ScAc3O6 in #146 by DFT-r2SCAN → ΔHf -3.58 eV per atom
ZrTe in #187 by r2SCAN+rVV10 → D_calc 7.55 g cm⁻³, energy above the convex hull of competing phases -50 meV per atom, cohesive energy (E_coh) 5.28 eV per atom, DOS at EF 0.12 per eV per atom
ReTc5Sn2As12 in #36, gap: HSE06, wavelength: 2000, thickness: 500 by r2SCAN+rVV10 → calculated Kane energy EP of the lowest direct interband transition 1.02 eV
LiBaAuSnAs in P4/nmm by DFT-PBEsol → electrical resistivity at 300 K 33.4 μΩ·cm
Cs2Zn2AsP in #187 by DFT-HSE06 → calculated energy gap 0.97 eV
CsPbF3 in R3c by r2SCAN+rVV10 → mean refractive index change per unit pressure 13.44 10⁻³ per GPa, maximum M2 (longitudinal acoustic mode) 9.73 10⁻¹⁵ s³/kg, maximum n⁷p²/(ρv) for Brillouin scattering 152.2 10⁻⁹ m² s/kg
CsCl-type PtAl by DFT-r2SCAN → solar absorptivity of a planar surface 29 %, plasmonic quality factor −ε1/ε2 at 633 nm 0.54, R(633 nm) 51 %, visible light transmittance of a film 10 nm thick 41 %
SrAs in #189 by DFT-PBEsol → magnetic moment 0.00 μB per atom
WO3 in #161 by r2SCAN+rVV10 → static relative permittivity 38.7 [lab value: WO3 (P21/c): static permittivity 300]
CrSeI in P42/mmc, transition: Curie by r2SCAN fit to orders, mean field → mean-field Curie temperature from energy mapping 352 K
Ca2Zn2I in #194 by r2SCAN+rVV10 → magnetic moment 0.00 μB per atom
TlTaO3 in #221 by DFT-r2SCAN → G-modulus 117 GPa, Young's modulus of elasticity 296 GPa
KPbF3 in R3c by DFT-HSE06 → calculated energy gap 5.34 eV
Cs2SnGeBr6 in #38 by r2SCAN+rVV10 → calculated energy gap 0.50 eV [lab value: Cs2SnGeBr6 (alloy, Pm-3m): band gap 1.9 eV (diffuse reflectance)]
Li8Pt4GaSb3 in P-43m by DFT-r2SCAN → spectral bandwidth of optical hyperbolicity 0.00 eV, chroma in the L*a*b* color space 51, lightness L* 80, a* (+ red, − green) 10, CIELAB b* 50, minimum ħω_p over polarizations 5.01 eV
BaZrS3 in I4/mcm by derived from perturbation theory for the dielectric response (r2SCAN) → greatest of the three principal refractive indices 2.90, largest principal Born effective charge of Zr 7.66 e